Simulation summary

Formula & Symmetry & Functional & Remark & Formation energy per atom [eV per atom] & lab value \\
\hline
tetragonal TiAg & No. 123 & PET-OMat-S (machine-learned potential) & - & 0.07 & TiAg (P4/nmm): formation enthalpy -3.199 kJ/mol (powder, direct synthesis calorimetry) \\
tetragonal CsBe4As3 & No. 123 & DFT-PBEsol & - & -0.25 & - \\
monoclinic Sr2MgSn3 & No. 8 & DFT-r2SCAN & - & -0.56 & - \\
BiSbSe3 & Cc & DFT-r2SCAN & doubtful: it includes the strain energy of another functional's geometry & -0.25 & - \\
Sc2Rh4PbAl & P4/mmm & MACE-MPA-0 (machine-learned potential) & - & -0.84 & - \\
monoclinic TaNi3Si2 & No. 12 & DFT-PBEsol & - & -0.57 & - \\
orthorhombic Ir2NiCuAl4 & No. 38 & DFT-PBEsol & - & -0.69 & - \\
monoclinic CaGe3Te4 & No. 6 & DFT-PBEsol & - & -0.44 & - \\